{"formula": "Y3Ga4N7", "sg": "C2/m", "xc": "mBJ", "directional harmonic mean hole mass ⟨1/mh*⟩⁻¹ [m_e]": 0.657}
{"formula": "W5Mo2N7", "sg": "P-6m2", "case": "at 2 GPa", "xc": "PBEsol", "density of states within about 0.4 eV of the Fermi energy [states/eV per atom]": 0.517}
{"formula": "wurtzite CdSe", "sg": "P63mc", "case": "-1.2% biaxial strain in the (0001) plane", "xc": "bond-order (force field)", "E_strain [meV/atom]": 2.546, "average in-plane stress (tensile positive) [GPa]": -1.279}
{"formula": "Cs3Mg2NiF9", "sg": "P6_3/mmc", "xc": "PBE+U", "cell volume per atom [Å³ per atom]": 15.9}
{"formula": "CsRbGa6", "sg": "Cm", "case": "under +1.8% shear between [010] and [100]", "xc": "SevenNet-l3i5 (machine-learned potential)", "E_strain [meV/atom]": 0.208, "shear stress component [GPa]": 0.143}
{"formula": "TeI", "case": "nanosheet, under an in-plane biaxial strain of +0.75%", "xc": "PBE+D3", "calculated Eg [eV]": 0.75}
{"formula": "Fe4C", "sg": "Pm-3m", "case": "NSP calculation", "xc": "rSCAN", "remark": "doubtful: it includes the strain energy of another functional's geometry", "energy relative to the ferromagnetically initialized state [meV per Fe atom]": 725.7}
{"formula": "beta-Si3N4", "case": "relaxed from P63/m", "xc": "PET-MAD-S 1.6+D3(BJ) (machine-learned potential)", "ΔHf [eV/atom]": -1.36, "measured": "formation enthalpy -828 kJ/mol (powder, 298.15 K, fluorine combustion calorimetry)"}
{"formula": "PtHg3Se3Te", "sg": "P4/mmm", "xc": "PET-MAD-S 1.6 (machine-learned potential)", "elastic stiffness c44 [GPa]": 15.23, "Poisson's ratio (Voigt–Reuss–Hill average)": 0.358, "longitudinal wave speed cL in a polycrystal [km/s]": 2.997, "aggregate shear-wave velocity VS [km/s]": 1.410, "Debye temperature ΘD from the average sound velocity [K]": 165.3}
{"formula": "InGaPAs", "sg": "R3m", "xc": "PBE", "cell volume per atom [Å³ per atom]": 25.1}
{"formula": "ZrTiPb2", "sg": "Pmma", "case": "uniaxially strained by +2% along [100]", "xc": "PBE", "density of states within about 0.2 eV of the Fermi energy [states/eV per atom]": 0.530}
{"formula": "2H-NbS2", "case": "P = 0.5 GPa", "xc": "rev-vdW-DF2", "density of states within about 0.2 eV of the Fermi energy [states/eV per atom]": 0.885}
{"formula": "Mg2CuO3", "sg": "Immm", "xc": "MACE-MPA-0 (machine-learned potential)", "cell volume per atom [Å³ per atom]": 9.6}
{"formula": "Pb2Hg3S4Se", "sg": "Imm2", "xc": "PBE", "cell volume per atom [Å³ per atom]": 31.6}
{"formula": "Sc2V2GeSi", "sg": "P4mm", "case": "+2% uniaxial strain along [100]", "xc": "PBEsol", "calculated Eg [eV]": 0.00}
{"formula": "wurtzite ZnS", "sg": "P63mc", "xc": "r²SCAN", "cell volume per atom [Å³ per atom]": 19.6, "measured": "volume 19.81 Å³/atom (diffraction)"}
{"formula": "In2NSb", "sg": "Cm", "case": "uniaxially strained by -1.2% along [100]", "xc": "PBEsol", "calculated Eg [eV]": 0.00}
{"formula": "Cd3S2Se", "sg": "P3m1", "case": "(0001) in-plane biaxial strain of -0.75%", "xc": "PBE0@PBE", "calculated lowest direct bandgap [eV]": 2.170}
{"formula": "BaCr2Nb2O9", "sg": "Cmc2_1", "xc": "PBE+U", "cell volume per atom [Å³ per atom]": 13.8}
{"formula": "Hg2Zn4Se3Te3", "sg": "P3m1", "xc": "PBEsol", "softest optical mode frequency at q = 0 (negative if unstable) [cm⁻¹]": 18.97}
{"formula": "L10 FeNi", "sg": "P4/mmm", "case": "-2% biaxial strain in the (001) plane", "xc": "EAM (force field)", "cell volume per atom [Å³ per atom]": 10.2, "measured": "unstrained FeNi (P4/mmm): volume 11.49 Å³/atom (diffraction)"}
{"formula": "Ca2ZnO2Cl2", "sg": "I4/mmm", "xc": "PBEsol", "remark": "doubtful", "electron effective mass [m_e]": 0.77}
{"formula": "LiIrSc2", "sg": "Fm-3m", "xc": "r²SCAN", "density of states within about 0.2 eV of the Fermi energy [states/eV per atom]": 0.607, "average Fermi velocity [10⁵ m/s]": 4.095}
{"formula": "WZrS2Te2", "sg": "P-6m2", "xc": "optB88-vdW", "cell volume per atom [Å³ per atom]": 23.5}
{"formula": "Mg4Se3Te", "sg": "P3m1", "xc": "SevenNet-0+D3(BJ) (machine-learned potential)", "cell volume per atom [Å³ per atom]": 27.5}
{"formula": "W2SeTe3", "sg": "Pm", "case": "uniaxial [010] strain of +3%, laterally clamped", "xc": "rev-vdW-DF2", "density of states within about 0.4 eV of the Fermi energy [states/eV per atom]": 0.275, "E_strain [meV/atom]": 8.547, "uniaxial tensile stress (negative in compression) [GPa]": 3.598}
{"formula": "CoCuAl3", "sg": "P3m1", "case": "(11-20) in-plane biaxial strain of -2%", "xc": "PBEsol", "remark": "doubtful", "E_strain [meV/atom]": 10.70}
{"formula": "SnGe3Si12", "sg": "R3m", "case": "(0001) in-plane biaxial strain of -0.75%", "xc": "r²SCAN", "E_strain [meV/atom]": 1.658, "average in-plane stress (tensile positive) [GPa]": -1.611}
{"formula": "YScTa2O8", "sg": "P2", "xc": "LDA", "cell volume per atom [Å³ per atom]": 11.6}
{"formula": "BiTaSe4", "sg": "P-6m2", "xc": "SCAN", "density of states within about 0.2 eV of the Fermi energy [states/eV per atom]": 0.709}
{"formula": "Al2SbAs", "sg": "P-4m2", "xc": "PBE0", "calculated lowest direct bandgap [eV]": 1.966}
{"formula": "α-AgF2", "case": "uniaxial [100] strain of -3%, laterally clamped", "xc": "rVV10", "density of states within about 0.4 eV of the Fermi energy [states/eV per atom]": 0.574}